We ran MVS on AuPt (P63/mmc) and found that its density of states within about 0.4 eV of the Fermi level is 0.531 states/eV per atom.
We ran DFT-PBEsol on C2SbSnZr4 (P-6m2) and found that its elastic constant C33 is 245.7 GPa, its elastic constant C44 is 104.4 GPa, its Poisson's ratio (Hill average) is 0.282, its longitudinal speed of sound in a polycrystal is 5.640 km/s, its transverse speed of sound in a polycrystal is 3.105 km/s and its elastic Debye temperature is 396.5 K.
When a Bi-on-Ge substitution in GeHf2 (I4/mcm) (1 of 8 replaced) is calculated with DFT-HSE06, the density of states within about 0.4 eV of the Fermi level is 0.268 states/eV per atom.
We ran DFT-PBEsol on a neutral Bi-on-S antisite defect in AuBiOS (Cmme) (32-atom supercell) and found that its density of states within about 0.4 eV of the Fermi level is 0.160 states/eV per atom.
When a F substitutional in silicon-I (1 of 32 replaced) is calculated with GW (G0W0@HSE06), the calculated widest gap near the Fermi level is 0.501 eV and the calculated gap between filled and empty levels is 0.501 eV. When undoped Si (diamond cubic, Fd-3m) is measured, the band gap is 1.12 eV (300 K, absorptance spectroscopy with Tauc analysis).
When a BeCl3Tl(110) slab (C2/m) (film thickness 13.6 Å) is calculated with DFT-HSE06, the calculated band gap is 5.48 eV.
We ran r2SCAN+SOC on a Zn-on-Cu substitution in stannite copper cadmium germanium selenide (1 of 8 replaced) (remark: doubtful: it includes the strain energy of another functional's geometry) and found that its substitution energy is -0.09 eV.
We ran DFT (LDA) on ordered Hf0.25Zr0.75S1.5Se0.5 (P2/m) (remark: doubtful: it includes the strain energy of another functional's geometry) and found that its formation energy is -1.60 eV/atom.
We ran DSH on a Fe-on-Zn substitution in CdMgSe3Zn (Imm2) (1 of 5 replaced) and found that its net spin moment of the cell is 4 μB and its largest spin moment on one atom is 3.735 μB.
When Mg2O3Zn (Cmc21) is calculated with HSEsol, the calculated band gap is 4.15 eV.
When a freestanding sheet of HfPt2S3Se3 (Cm) (3-layer stack) is calculated with HSE06+D3, the cleavage energy is 0.31 J/m2.
We ran MACE-MPA-0 (machine-learned potential) on a B3FeMn(001) slab (Cmcm) (film thickness 10.3 Å) and found that its surface energy is 2.47 J/m2.
When a Co3Mn4Rh(100) slab (I4/mmm) (film thickness 10.1 Å) is calculated with DFT-HSE06, the calculated band gap is 0.00 eV.
We ran DFT-r2SCAN on Ba2O6ReSr (C2/m) and found that its volume is 15.7 Å³/atom.
When a (100) film of CuZn2Al (about 9 Å thick (on the ordered crystal's own axes)) is calculated with DFT-HSE06, the calculated band gap is 0.00 eV.
When a sheet of OsTlOCl4 (C2/m) (2 layers) is calculated with r2SCAN+rVV10 (remark: doubtful), the cleavage energy is 0.33 J/m2.